Simulation summary

Formula, Space group, Case, Theory, Remark, Result, expt.
ordered Sc0.25Al0.75N, R3m, under biaxial strain of -0.75% in the (11-20) plane, HSE06, -, mean atomic volume 11.2 A^3/atom, -
MnFeCo6, Cmmm, -, HSE06, -, electronic density of states near the Fermi level (within about 0.4 eV) 0.406 states/eV per atom; spin polarization near EF -51.01 %; maximum site-projected spin moment 3.692 Bohr magnetons, -
TaCo, Pmma, -, HSE06, -, mean atomic volume 13.8 A^3/atom, -
Rb3KZn2Pb2, Pm, -, HSEsol, -, computed band gap 0.55 eV, -
Zn2GaBiO6, R3, -, MACE-MPA-0 (machine-learned potential), -, elastic tensor component C44 50.53 GPa; Poisson's ratio (Voigt–Reuss–Hill average) 0.340; longitudinal sound velocity vl (polycrystalline) 5.770 km s⁻¹; S-wave velocity of the polycrystalline material 2.839 km s⁻¹; Debye temperature from elastic constants 419.8 K, -
Co2AuCu2In, P3m1, at 8 GPa, LDA, -, electronic density of states near the Fermi level (within about 0.2 eV) 1.080 states/eV per atom; spin polarization near EF -54.38 %; maximum site-projected spin moment 0.885 Bohr magnetons, -
TaAu6Sb, P4/mmm, same cell size and shape as TaPd6Sb, MACE-MPA-0 (machine-learned potential), -, bulk elastic modulus 290 GPa, -
MnAg3Se4, I-42m, FM, r2SCAN, doubtful: it includes the strain energy of another functional's geometry, ΔHf -0.20 eV/atom, -
Cd2HgS2Se, Imm2, -, r2SCAN, -, electron effective mass m* 0.08 m₀, -
Li4CdN2, C2/m, under biaxial strain of -2.4% in the (0001) plane, PBEsol, -, computed minimum direct band gap 1.310 eV, -
TiAg, P4/mmm, -, PET-OMAD-S (machine-learned potential), -, Voigt–Reuss–Hill shear modulus 38.81 GPa; isotropic Young's modulus in the Voigt–Reuss–Hill (VRH) scheme 105.1 GPa; elastic tensor component C11 148.2 GPa; elastic tensor component C12 103.0 GPa; elastic tensor component C13 99.60 GPa; elastic tensor component C33 179.2 GPa, -
WTaMoNi5, Cm, -, vdW-DF-C09, doubtful: it includes the strain energy of another functional's geometry, ΔHf -0.05 eV/atom, -
ordered Ga0.5In0.5P, P3m1, -, MS2, -, mean atomic volume 23.1 A^3/atom, -
chalcopyrite MgSiP2, I-42d, +1% uniaxial strain along [100], PBEsol+D3(BJ), -, computed band gap 0.97 eV, "unstrained MgSiP2 (chalcopyrite, I-42d): band gap = 2.34 eV (UV-vis-NIR transmittance)"
In2Ga5P7, R3m, -, r2SCAN, -, mean atomic volume 21.8 A^3/atom, -
Mo2NbSnS8, Amm2, "ε_[001] = -2.4%, uniaxial", r2SCAN+D3(BJ), -, longest Sn–neighbour distance in the first coordination sphere 2.592 Å; avg. transverse strain εT 0.681 %, -
C17H15NO4, P1, at p = 4.5 GPa, HSE06+D3, -, mean atomic volume 7.9 A^3/atom, "C17H15NO4 (P1) at ambient pressure: volume = 10.02 Å³/atom (293 K, diffraction)"
yttrium monotelluride, P-6m2, -, LDA, -, mean atomic volume 27.4 A^3/atom, YTe (Fm-3m): volume = 28.57 Å³/atom (diffraction)
CaSnN2, Pmmn, -, HSE06, -, computed band gap 1.81 eV, CaSnN2 (R-3m): band gap = 2.3 eV (UV-vis diffuse reflectance)
kesterite Ag2ZnSiS4, -, under biaxial strain of -1.5% in the (001) plane, r2SCAN, -, strain energy per atom 1.982 meV atom⁻¹; average in-plane stress (σxx + σyy)/2 (tensile > 0) -0.998 GPa, -
RbRhS2, R-3m, -, TASK, -, computed band gap 1.54 eV, -
LaSc3As4Se4, Pm, under biaxial strain of +2.25% in the (010) plane, r2SCAN, -, computed minimum direct band gap 0.781 eV, -
V4AuAlB2, P-6m2, -, MACE-MPA-0 (machine-learned potential), -, Voigt–Reuss–Hill shear modulus 52.83 GPa; isotropic Young's modulus in the Voigt–Reuss–Hill (VRH) scheme 138.9 GPa; elastic tensor component C11 170.9 GPa; elastic tensor component C12 93.94 GPa; elastic tensor component C13 93.78 GPa; elastic tensor component C33 230.7 GPa, -
Hf2Pd3Au4, C2/m, "ε_[010] = +1.6%, uniaxial", r2SCAN, -, longest Pd–neighbour distance in the first coordination sphere 2.973 Å; avg. transverse strain εT -0.648 %, -
C18H12P4, P-1, -, HLE17, doubtful, electron effective mass m* 1.84 m₀, -
Sn4Zn4Te3Se5, Cmm2, Cmm2 atomic arrangement with 58% mixed pairs, HSE06, -, electronic density of states near the Fermi level (within about 0.4 eV) 0.087 states/eV per atom, -
HfZrSeO5, Pm, "ε_[010] = -1%, uniaxial", r2SCAN+D3(BJ), -, electron effective mass m* 0.55 m₀, -
Sc2Si4O11, P-1, at p = 6 GPa, r2SCAN+rVV10, -, mean atomic volume 12.8 A^3/atom, -
C4H12Br4FeP, F-43m, at p = 1 GPa, r2SCAN, -, total magnetic moment per atom 0.23 μB per atom, -
Ge2H12B2N2, P21/c, at p = 4 GPa, MS-PBEl, -, electron effective mass m* 0.57 m₀, -
GaBr2I, C2/m, at p = 4 GPa, PET-OMat-S+D3(BJ) (machine-learned potential), -, mean atomic volume 29.7 A^3/atom, -
ZrHfSe4, P2/m, -, vdW-DF-C09, -, computed minimum direct band gap 0.389 eV, -